Calculated properties

r2SCAN predicts that cementite (Fe3C) has a volume of 10 Å³/atom. When it is measured, the volume is 9.67 Å³/atom (120 K, diffraction).

HSE06 predicts that B2 TiOs (No. 221) has a volume of 14 Å³/atom. In the lab, TiOs (Pm-3m) shows a volume of 14.47 Å³/atom (diffraction).

MACE-MPA-0 (a learned potential that was trained on PBE), at its own relaxed structure and not DFT's predicts that rock-salt ZrC (Fm-3m) has a volume of 13 Å³/atom. As measured, it has a volume of 12.98 Å³/atom (298 K, diffraction).

MACE-MPA-0 (a learned potential that was trained on PBE), at its own relaxed structure and not DFT's predicts that cubic Cu2NiSn (No. 225) has a volume of 14 Å³/atom. In experiments on Cu2NiSn (Fm-3m), the volume is 13.26 Å³/atom (diffraction).

r²SCAN+D4 predicts that Pd(IO3)2 (Pbca) has a volume of 15 Å³/atom. Experiment gives Pd(IO3)2 (Pbca) a volume of 14.76 Å³/atom (293 K, diffraction).

r²SCAN+D3 predicts that β-KBH4 has a volume of 12 Å³/atom. As measured, it has a volume of 12.01 Å³/atom (diffraction).

PBE0 predicts that L12 ZrRh3 has a volume of 15 Å³/atom. As measured, it has a volume of 15.06 Å³/atom (diffraction).

r2SCAN gives orthorhombic HgCdSBr (No. 65) a volume of 28 Å³/atom.

rVV10 predicts that CaSiN2 (Pbca) has a volume of 12 Å³/atom. When it is measured, the volume is 12.11 Å³/atom (150 K, diffraction).

revPBE gives BaGa2Ge2O8 (P21/c) a volume of 17 Å³/atom. Experiment gives it a volume of 15.61 Å³/atom (diffraction).

HSE06 gives AlB2-type MnB2 a volume of 8 Å³/atom. In experiments on it, the volume is 7.92 Å³/atom (diffraction).

OFR2 gives alpha-WSi2 a volume of 13 Å³/atom. Experimentally, it has a volume of 13.48 Å³/atom (diffraction).

revPBE gives zinc-blende InSb (No. 216) a volume of 37 Å³/atom. Experiment gives it a volume of 33.85 Å³/atom (diffraction).

B3LYP gives tetragonal Cs2Ag2TiS4 (No. 132) a volume of 31 Å³/atom. Experimentally, Cs2Ag2TiS4 (P42/mcm) has a volume of 27.35 Å³/atom (153 K, diffraction).

vdW-DF-cx predicts that tetragonal LaCuOSe (No. 129) has a volume of 18 Å³/atom. In experiments on it, the volume is 18.19 Å³/atom (diffraction).

RPBE gives orthorhombic EuCdGeS4 (No. 40) a volume of 26 Å³/atom.

RPBE gives Cu3Mg(OH)6Cl2 (P-3m1) a volume of 12 Å³/atom. In the lab, it shows a volume of 10.88 Å³/atom (293 K, diffraction).

PBE predicts that orthorhombic Dy2S3 (No. 62) has a volume of 22 Å³/atom. In the lab, it shows a volume of 21.40 Å³/atom (diffraction).

vdW-DF-cx gives tetragonal ZnSb2O6 (No. 136) a volume of 12 Å³/atom. In experiments on it, the volume is 11.19 Å³/atom (diffraction).

r²SCAN-L predicts that rock-salt NaCl (Fm-3m) has a volume of 22 Å³/atom. In the lab, it shows a volume of 21.99 Å³/atom (293 K, diffraction).

revTPSS gives jeppeite (K2Ti6O13) a volume of 13 Å³/atom. Measurements on K2Ti6O13 (C2/m) find a volume of 12.73 Å³/atom (diffraction).

HSE06+D3 gives D022 TaAl3 (I4/mmm) a volume of 15 Å³/atom. As measured, it has a volume of 15.75 Å³/atom (293 K, diffraction).

RPBE gives rhombohedral AgTaO3 (No. 161) a volume of 13 Å³/atom. Measurements on it find a volume of 12.10 Å³/atom (diffraction).

HSEsol predicts that tetragonal AgAlTe2 (No. 122) has a volume of 30 Å³/atom. Measurements on it find a volume of 29.31 Å³/atom (diffraction).

vdW-DF2 predicts that trigonal Li2ZrF6 has a volume of 12 Å³/atom. Experiment gives Li2ZrF6 (P-31m) a volume of 11.09 Å³/atom (diffraction).

revPBE gives trigonal TiBr2 (No. 164) a volume of 36 Å³/atom.

rev-vdW-DF2 gives trigonal CaMg2Bi2 (No. 164) a volume of 30 Å³/atom. When it is measured, the volume is 29.76 Å³/atom (diffraction).

HSE06+D3 gives BaHgS2 (Pmc21) a volume of 27 Å³/atom. Experimentally, BaHgS2 (Pmc21) has a volume of 27.86 Å³/atom (296 K, diffraction).

revPBE predicts that monoclinic Tl2Hg3S4 (No. 15) (remark: it relaxed far from the starting structure) has a volume of 38 Å³/atom. Experimentally, it has a volume of 25.07 Å³/atom (293 K, diffraction).

HSE06+D3 predicts that half-Heusler HfCoSb (No. 216) has a volume of 17 Å³/atom.

AM05 predicts that NbBr5 (P-1) (remark: it relaxed far from the starting structure) has a volume of 115 Å³/atom. Measurements on NbBr5 (P-1) find a volume of 30.28 Å³/atom (215 K, diffraction).

HSE06 predicts that tetragonal BaMn2As2 (No. 139) has a volume of 24 Å³/atom.